Calculated properties

PET-MAD-S 1.6 (machine-learned potential) predicts that hexagonal Ge<sub>6</sub>Ta<sub>3</sub>V<sub>7</sub> [P-62m] has an average volume per atom of 14.6 Å³/atom.

DFT-PBEsol predicts that tetragonal GaSe<sub>2</sub>Tl [I4/mcm] has an average volume per atom of 25.3 Å³/atom. Measurements on it find a volume of 26.01 Å³/atom (diffraction).

DFT-r2SCAN gives tetragonal Al<sub>7</sub>As<sub>8</sub>Ga [P-4m2] ((001) in-plane biaxial strain of +3%) an average volume per atom of 23.6 Å³/atom.

DFT (LDA) predicts that tetragonal BKN<sub>2</sub>Na<sub>2</sub> [I4/mmm] has an average volume per atom of 14.3 Å³/atom.

DFT-PBE gives tetragonal KO<sub>6</sub>ScSn<sub>2</sub> [P4/mmm] an average volume per atom of 13.2 Å³/atom.

PET-OMat-S (machine-learned potential) gives hexagonal CdTe [P6<sub>3</sub>mc] an average volume per atom of 36.4 Å³/atom. As measured, CdTe (F-43m) has a volume of 34.01 Å³/atom (diffraction).

DFT-PBE predicts that Ta3W2C5 [Immm] has an average volume per atom of 10.9 Å³/atom.

DFT-PBE predicts that tetragonal Co<sub>2</sub>Fe<sub>2</sub>N [P4/mmm] has an average volume per atom of 10.6 Å³/atom.

vdW-DF-C09 gives orthorhombic CdP<sub>2</sub> [Pna2<sub>1</sub>] an average volume per atom of 22.9 Å³/atom. When it is measured, the volume is 23.07 Å³/atom (diffraction).

DFT-r2SCAN predicts that rhombohedral HfN<sub>2</sub>Zr [R3m] has an average volume per atom of 14.9 Å³/atom.

DFT-PBEsol predicts that monoclinic Co<sub>3</sub>Cu<sub>4</sub>Ni [C2] ((100) in-plane biaxial strain of -0.5%) has an average volume per atom of 10.8 Å³/atom.

DFT-PBE predicts that PbGeO3 [Cm] (-2% uniaxial strain along [100]) has an average volume per atom of 16.2 Å³/atom. Experimentally, unstrained PbGeO3 (R-3) has a volume of 17.08 Å³/atom (293 K, diffraction).